DFT results

According to PBE, alpha-MnTe (space group P63/mmc) (uniaxial strain ε = +1% along [1-100]) has a lattice parameter a of 4.115 angstrom, a unit-cell parameter c of 6.384 angstrom, a mass density of 6.515 g/cm³, an average nearest-neighbor distance ⟨dNN⟩ of 2.851 angstrom, a smallest first-neighbour distance of tellurium of 2.851 angstrom and a maximum first-shell Te–neighbour separation r_max of 2.866 angstrom. Experimentally, unstrained MnTe (NiAs type, P63/mmc) has a = 4.12, c = 6.69 Å. Experimentally, unstrained MnTe (hexagonal, P63/mmc) has a density of 6 g/cm³ (298 K). At the PBEsol level, ZrGe3Si2N8 (space group C2) ((001) plane strained biaxially by -3%) shows a lattice parameter a of 9.375 angstrom, a b-axis lattice constant of 6.486 angstrom, a unit-cell parameter c of 6.581 angstrom, a mass density of 5.275 g/cm³, an average nearest-neighbor distance ⟨dNN⟩ of 1.766 angstrom and a smallest first-neighbour distance of zirconium of 2.013 angstrom. According to PBE+D3(BJ), ordered Sn0.8Ge0.2SSe (space group P3m1) (uniaxial strain ε = -1% along [11-20]) has a lattice parameter a of 3.707 angstrom, a unit-cell parameter c of 29.47 angstrom, a mass density of 5.252 g/cm³, an average nearest-neighbor distance ⟨dNN⟩ of 2.611 angstrom, a smallest first-neighbour distance of germanium of 2.497 angstrom and a maximum first-shell Ge–neighbour separation r_max of 2.527 angstrom. At the PBEsol level, LiAgSe (space group P4/nmm) (+1% biaxial strain in the (001) plane) shows a lattice parameter a of 4.023 angstrom, a unit-cell parameter c of 6.469 angstrom, a mass density of 6.148 g/cm³, an average nearest-neighbor distance ⟨dNN⟩ of 2.593 angstrom, a smallest first-neighbour distance of silver of 2.672 angstrom and a maximum first-shell Ag–neighbour separation r_max of 2.999 angstrom. At the PBEsol level, Nb5MoN6 (space group P-6m2) shows a lattice parameter a of 2.926 angstrom, a unit-cell parameter c of 17.04 angstrom, a mass density of 8.474 g/cm³, an average nearest-neighbor distance ⟨dNN⟩ of 2.201 angstrom, a smallest first-neighbour distance of nitrogen of 2.175 angstrom and a maximum first-shell N–neighbour separation r_max of 2.217 angstrom. At the PBEsol level, PbGeCSi (space group Pm) ((001) plane strained biaxially by +1.5%) shows a lattice parameter a of 6.827 angstrom, a b-axis lattice constant of 3.218 angstrom, a unit-cell parameter c of 8.138 angstrom, a mass density of 6.102 g/cm³, an average nearest-neighbor distance ⟨dNN⟩ of 2.092 angstrom and a smallest first-neighbour distance of germanium of 2.370 angstrom. According to PBEsol, TiVO4 (space group Cmmm) has a lattice parameter a of 6.441 angstrom, a b-axis lattice constant of 6.502 angstrom, a unit-cell parameter c of 2.877 angstrom, a mass density of 4.488 g/cm³ and an average nearest-neighbor distance ⟨dNN⟩ of 1.920 angstrom. At the PBEsol level, CdS (space group P63/mmc) (uniaxial strain ε = +1% along [11-20]) shows a lattice parameter a of 3.810 angstrom, a unit-cell parameter c of 6.361 angstrom, a mass density of 5.957 g/cm³, an average nearest-neighbor distance ⟨dNN⟩ of 2.708 angstrom, a smallest first-neighbour distance of sulfur of 2.708 angstrom and a maximum first-shell S–neighbour separation r_max of 2.727 angstrom. Experimentally, unstrained CdS (phase not stated) has a density of 4.82 g/cm³ (single crystal, hexagonal, class 6mm). According to PBEsol, Sc2AlP3 (space group P-6m2) has a lattice parameter a of 3.648 angstrom, a unit-cell parameter c of 9.275 angstrom, a mass density of 3.260 g/cm³, an average nearest-neighbor distance ⟨dNN⟩ of 2.600 angstrom, a smallest first-neighbour distance of scandium of 2.624 angstrom and a maximum first-shell Sc–neighbour separation r_max of 2.646 angstrom. At the PBEsol level, MgCdZn2O4 (space group Amm2) (-1.6% uniaxial strain along [010]) shows a lattice parameter a of 3.343 angstrom, a b-axis lattice constant of 7.728 angstrom, a unit-cell parameter c of 8.282 angstrom, a mass density of 5.145 g/cm³, an average nearest-neighbor distance ⟨dNN⟩ of 1.987 angstrom and a smallest first-neighbour distance of cadmium of 2.119 angstrom. According to PBE, ordered Zr0.25Ti0.75N (space group C2/m) (uniaxial strain ε = +0.75% along [001]) has a lattice parameter a of 10.15 angstrom, a b-axis lattice constant of 3.066 angstrom, a unit-cell parameter c of 5.380 angstrom, a mass density of 5.859 g/cm³, an average nearest-neighbor distance ⟨dNN⟩ of 2.118 angstrom and a smallest first-neighbour distance of nitrogen of 2.081 angstrom. According to PBEsol, TiSnSe4 (space group Imma) has a lattice parameter a of 7.013 angstrom, a b-axis lattice constant of 7.681 angstrom, a unit-cell parameter c of 10.73 angstrom, a mass density of 5.544 g/cm³ and an average nearest-neighbor distance ⟨dNN⟩ of 2.584 angstrom. At the PBE level, AuGaSbCl (space group R3m) (at 1.5 GPa) shows a lattice parameter a of 4.083 angstrom, a unit-cell parameter c of 20.48 angstrom, a mass density of 7.142 g/cm³ and an average nearest-neighbor distance ⟨dNN⟩ of 2.749 angstrom. At the PBE level, LiCoF4 (space group P21/c) (uniaxial strain ε = -1% along [100]) (remark: not the ground state) shows a lattice parameter a of 5.450 angstrom, a b-axis lattice constant of 4.795 angstrom, a unit-cell parameter c of 5.606 angstrom, a mass density of 3.518 g/cm³, an average nearest-neighbor distance ⟨dNN⟩ of 1.920 angstrom and a smallest first-neighbour distance of lithium of 2.003 angstrom. In experiments on LiCoF4 (P21/c), a = 5.435, b = 4.653, c = 5.539 Å (170 K, neutron powder diffraction, on the paper's own axes). According to r2SCAN, NbZrTi2Si8 (space group Amm2) has a lattice parameter a of 7.200 angstrom, a b-axis lattice constant of 3.567 angstrom, a unit-cell parameter c of 13.99 angstrom, a mass density of 4.663 g/cm³ and an average nearest-neighbor distance ⟨dNN⟩ of 2.515 angstrom. According to PBEsol, ordered SrHf0.5Ti0.5O3 (space group P4/mmm) (pressurized to 3 GPa) has a lattice parameter a of 5.610 angstrom, a unit-cell parameter c of 3.997 angstrom, a mass density of 6.568 g/cm³, an average nearest-neighbor distance ⟨dNN⟩ of 2.126 angstrom, a smallest first-neighbour distance of oxygen of 1.930 angstrom and a maximum first-shell O–neighbour separation r_max of 2.037 angstrom. According to PBEsol, a sheet of CdI2 has a lattice parameter a of 4.220 angstrom, an average nearest-neighbor distance ⟨dNN⟩ of 2.975 angstrom and a thickness t measured between outermost atomic centres of 3.416 angstrom. At the PBEsol level, M'-YTaO4 ((001) plane strained biaxially by -1.2%) shows a lattice parameter a of 5.043 angstrom, a b-axis lattice constant of 5.357 angstrom, a unit-cell parameter c of 5.328 angstrom, a mass density of 7.752 g/cm³, an average nearest-neighbor distance ⟨dNN⟩ of 1.974 angstrom and a smallest first-neighbour distance of yttrium of 2.282 angstrom. In the lab, YTaO4 (M' monoclinic, P2/c) shows a density of 7.55 g/cm³ (lightly doped phosphor). In the lab, YTaO4 (P2/c) shows a = 5.108 Å (powder XRD, on the paper's own axes). According to PBE, CuBiTe2 (space group P3m1) has a lattice parameter a of 4.440 angstrom, a unit-cell parameter c of 7.880 angstrom, a mass density of 6.514 g/cm³ and an average nearest-neighbor distance ⟨dNN⟩ of 2.735 angstrom. At the r2SCAN level, SbFeO2F2 (space group C2/c) shows a lattice parameter a of 11.86 angstrom, a b-axis lattice constant of 4.977 angstrom, a unit-cell parameter c of 5.490 angstrom, a mass density of 5.225 g/cm³, an average nearest-neighbor distance ⟨dNN⟩ of 1.965 angstrom and a β (conventional cell) of 103.8 degrees. Experiment gives it a = 11.913, b = 4.96, c = 5.5 Å (single crystal, 293 K, single-crystal X-ray diffraction, on the paper's own axes). According to PBE+U, LuCoGe2O7 (space group Cmme) has a lattice parameter a of 7.807 angstrom, a b-axis lattice constant of 13.06 angstrom and a unit-cell parameter c of 4.775 angstrom. At the r2SCAN level, ε-W2C ((0001) plane strained biaxially by +3%) shows a lattice parameter a of 5.391 angstrom, a unit-cell parameter c of 4.614 angstrom, a mass density of 16.29 g/cm³, an average nearest-neighbor distance ⟨dNN⟩ of 2.130 angstrom, a smallest first-neighbour distance of tungsten of 2.127 angstrom and a maximum first-shell W–neighbour separation r_max of 2.142 angstrom. When unstrained W2C (phase not stated) is measured, the density is 17.2 g/cm³ (298 K). When unstrained W2C (ε-Fe2N type, P-31m) is measured, a = 5.185, c = 4.723 Å (powder, sintered at 1920 K, composition about WC0.43-0.45, neutron diffraction). At the PBE+U level, Na14Ni2O9 (space group P-3) shows a lattice parameter a of 6.630 angstrom and a unit-cell parameter c of 9.426 angstrom. At the PBE level, Hf2S (space group P63/mmc) ((0001) plane strained biaxially by -2.4%) shows a lattice parameter a of 3.305 angstrom, a unit-cell parameter c of 12.01 angstrom, a mass density of 11.37 g/cm³, an average nearest-neighbor distance ⟨dNN⟩ of 2.625 angstrom, a smallest first-neighbour distance of sulfur of 2.625 angstrom and a maximum first-shell S–neighbour separation r_max of 2.625 angstrom. As measured, unstrained Hf2S (P63/mmc) has a density of 11 g/cm³ (x-ray). As measured, unstrained Hf2S (hexagonal, P63/mmc) has a = 3.374, c = 11.788 Å. At the PBE level, Mn3Ir (space group P63/mmc) (uniaxial strain ε = +1.5% along [1-100]) shows a lattice parameter a of 5.219 angstrom, a unit-cell parameter c of 4.029 angstrom, a mass density of 12.61 g/cm³, an average nearest-neighbor distance ⟨dNN⟩ of 2.460 angstrom, a smallest first-neighbour distance of manganese of 2.418 angstrom and a maximum first-shell Mn–neighbour separation r_max of 2.784 angstrom. Experiment gives unstrained Mn3Ir (L12 (AuCu3 type), Pm-3m) a density of 11070 kg/m³. At the PBE level, ordered AuGa0.5Al1.5 (space group Pmmm) (pressurized to 3 GPa) shows a lattice parameter a of 3.651 angstrom, a b-axis lattice constant of 3.969 angstrom, a unit-cell parameter c of 7.745 angstrom, a mass density of 8.057 g/cm³, an average nearest-neighbor distance ⟨dNN⟩ of 2.671 angstrom and a smallest first-neighbour distance of aluminum of 2.655 angstrom. According to PBE, Zr2Co12As7 (space group P-6) has a lattice parameter a of 9.269 angstrom and a unit-cell parameter c of 3.686 angstrom. According to PBEsol, orthorhombic perovskite CaRuO3 (uniaxial strain ε = -1.6% along [100]) has a lattice parameter a of 5.447 angstrom, a b-axis lattice constant of 7.620 angstrom, a unit-cell parameter c of 5.327 angstrom, a mass density of 5.682 g/cm³, an average nearest-neighbor distance ⟨dNN⟩ of 2.034 angstrom and a smallest first-neighbour distance of calcium of 2.267 angstrom. In the lab, CaRuO3 (Pnma) shows a = 5.534, b = 7.662, c = 5.356 Å (synchrotron powder X-ray diffraction, on the paper's own axes). At the PBE level, ordered Hg0.2Zn0.8Se0.8Te0.2 (space group Imm2) ((001) plane strained biaxially by +1.2%) shows a lattice parameter a of 4.239 angstrom, a b-axis lattice constant of 4.239 angstrom, a unit-cell parameter c of 29.32 angstrom, a mass density of 5.709 g/cm³, an average nearest-neighbor distance ⟨dNN⟩ of 2.547 angstrom and a smallest first-neighbour distance of tellurium of 2.647 angstrom. At the PBE level, Ti3B2Si (space group P63/mmc) ((0001) plane strained biaxially by -0.8%) shows a lattice parameter a of 3.123 angstrom, a unit-cell parameter c of 18.54 angstrom, a mass density of 4.100 g/cm³, an average nearest-neighbor distance ⟨dNN⟩ of 2.293 angstrom, a smallest first-neighbour distance of silicon of 2.707 angstrom and a maximum first-shell Si–neighbour separation r_max of 2.707 angstrom. According to PBEsol, ZnWO3 (space group R-3c) (uniaxial strain ε = +0.5% along [11-20]) has a lattice parameter a of 5.419 angstrom, a unit-cell parameter c of 12.36 angstrom, a mass density of 9.396 g/cm³, an average nearest-neighbor distance ⟨dNN⟩ of 2.003 angstrom, a smallest first-neighbour distance of zinc of 2.002 angstrom and a maximum first-shell Zn–neighbour separation r_max of 2.005 angstrom. At the PBEsol level, CeAlSn (space group I41md) shows a lattice parameter a of 4.352 angstrom, a unit-cell parameter c of 15.76 angstrom, a mass density of 6.362 g/cm³, an average nearest-neighbor distance ⟨dNN⟩ of 2.823 angstrom, a smallest first-neighbour distance of cerium of 3.335 angstrom and a maximum first-shell Ce–neighbour separation r_max of 3.431 angstrom.